PdAu4Ag4 (I4/mmm), (001) surface, 8.0 Å film; HSEsol; calculated VBM–CBM gap: 0.00 eV
tetragonal AuSn5P4(100) slab (I4/mmm, #139), 7.8 Å film; DFT-LDA (remark: doubtful: the k-mesh, or the interpolation on it, may be too coarse); workfunction: 4.76 eV
Na3Ca2TaO6 (Fddd), neutral Cu interstitial, 24-atom cell; HSE06 hybrid DFT; calculated largest eigenvalue gap in the neighborhood of the Fermi level: 4.451 eV; calculated electronic gap between occupied and empty levels: 0.000 eV
Ba2CaLaTe4 (P2/m); BEEF-vdW; density of electronic states g(E) within roughly 0.4 eV on either side of the Fermi level: 1.030 states/eV per atom
rhombohedral Mg3ZrCu4 (R-3m, #166), zirconium-site scandium, 1 in 4; r2SCAN meta-GGA; a: 4.462 Å; c-axis length: 21.90 Å; mean dopant–neighbour distance over the 8 closest atoms: 2.737 Å; per-atom volume change ΔV/V0: -0.124 %
chalcopyrite magnesium silicon arsenide (I-42d, #122); TASK; calculated largest eigenvalue gap in the neighborhood of the Fermi level: 2.134 eV; calculated electronic gap between occupied and empty levels: 2.134 eV; vs experiment: band gap = 1.83 eV
rhombohedral Pt6Ga8Ge(0001) slab (R-3, #148), 10.5 Å film; r²SCAN+SOC (remark: doubtful: it includes the strain energy of another functional's geometry); surface energy: 1.19 J/m2
Mg2VRh5B2 (P4/mbm), Fe substituting for V, 1 in 4; r2SCAN meta-GGA; substitutional energy: 0.26 eV
H2Cu3O2F4 (P21/c), neutral Cu vacancy (site 2 of 2), 44-atom cell, from the pure elements; DFT (PBEsol) (remark: not the ground state); E_f: 2.19 eV
rhombohedral ScAlCl6 (R3, #146), 2D slab, 1 layer; DFT-LDA; energy of cleavage: 0.16 J/m2
monoclinic ordered CdS0.6Te0.4 (Cm, #8), sulfur-site arsenic (site 2 of 3), 1 in 9; DFT (PBEsol) (remark: doubtful: the moment doesn't fit the electron count, so bands are partly filled on this k-mesh); net magnetic moment of the simulation cell (spin only): 0.508 Bohr magnetons; maximum atom-resolved spin moment: 0.108 Bohr magnetons
orthorhombic YNiGe (Pnma, #62), neutral germanium vacancy, 24-atom cell; HSE06 hybrid DFT; density of electronic states g(E) within roughly 0.4 eV on either side of the Fermi level: 0.396 states/eV per atom
trigonal Ba2NiF6(10-10) slab (P-3m1, #164), 9.9 Å film; LDA+U; IP: 4.98 eV
monoclinic CsAgS3(110) slab (C2/c, #15), 10.3 Å film; HSE06 hybrid DFT (remark: doubtful: a label or description may not fit the structure that was computed); calculated VBM–CBM gap: 2.58 eV
orthorhombic TaNb12Sb3 (Pmmm, #47); vdW-DF-cx; density of electronic states g(E) within roughly 0.4 eV on either side of the Fermi level: 0.770 states/eV per atom
monoclinic ZnSiP2 (zinc silicon phosphide) (C2, #5); MN12-SX; calculated VBM–CBM gap: 1.50 eV; vs experiment: ZnSiP2 (chalcopyrite, I-42d): band gap = 2.1 eV